{"formula": "Cd₃Pr", "sg": "Fm-3m", "xc": "PBEsol", "remark": "not the ground state", "mean density of states in a window of roughly ±0.4 eV centred on EF [states/eV per atom]": 1.901, "spin polarization near EF [%]": 79.79, "largest local spin magnetic moment μ_spin [μB]": 2.213}
{"formula": "2H-CuAlO₂(11-20) surface", "case": "5.7 Å film", "xc": "PBEsol", "calculated band-gap energy [eV]": 1.59}
{"formula": "Heusler MnNi₂Sn", "xc": "PBEsol", "volume [Å³ per atom]": 13.2, "expt.": "volume = 13.85 Å³/atom (diffraction)"}
{"formula": "PdSn", "sg": "Pnma", "case": "(100) surface, 12.3 Å film", "xc": "rev-vdW-DF2", "remark": "doubtful", "mean density of states in a window of roughly ±0.2 eV centred on EF [states/eV per atom]": 0.405}